First-principles data

Formula  Space group  System  Method  Remark  Result  observed
Pt4Pd6LiZn  I4/mmm, no. 139  -  MACE-MPA-0 (machine-learned potential)  -  lowest zone-center optical phonon frequency (negative if imaginary) 58.28 cm-1  -
YAlGa  P-6m2, no. 187  -  DFT-LDA  doubtful: it relaxed to a cell whose proportions differ from the given one's by over 8%  E_form -0.7 eV atom⁻¹  -
gallium(III) selenide  Pnma, no. 62  at the lattice parameters of Sb2Se3  PBE0  -  calculated band gap E_g 2.0 eV  unstrained Ga2Se3 (Cc): band gap = 2.28 eV (optical absorption edge)
RbKTl2Br2Cl2  P2/m, no. 10  -  PET-MAD-S 1.6 (machine-learned potential)  -  v_t (polycrystal) 1.286 km s⁻¹; Debye temperature from elastic wave velocities 129.6 K  -
Ca2Au  Cmce, no. 64  -  HSE06 hybrid DFT  without LO-TO splitting  highest-frequency Γ mode without LO–TO splitting 174 cm-1  -
zirconium nickel tin  P63mc, no. 186  -  GGA-PBEsol  -  speed of sound (longitudinal, polycrystalline) 5.220 km s⁻¹; v_t (polycrystal) 2.963 km s⁻¹; Debye temperature from elastic wave velocities 374.4 K  ZrNiSn (F-43m): Debye temperature = 398 K (from elastic constants, speeds of sound)
ScGa2AlN4  P-4m2  -2% biaxial strain in the (110) plane  GGA-PBEsol  -  E_strain 6.645 meV/atom; direction-averaged in-plane stress σ_ip (positive for tension) -4.404 GPa  -
beta-lithium aluminide  Fd-3m, no. 227  under biaxial strain of +1.5% in the (110) plane  rev-vdW-DF2  -  atomic volume 16 A^3/atom  -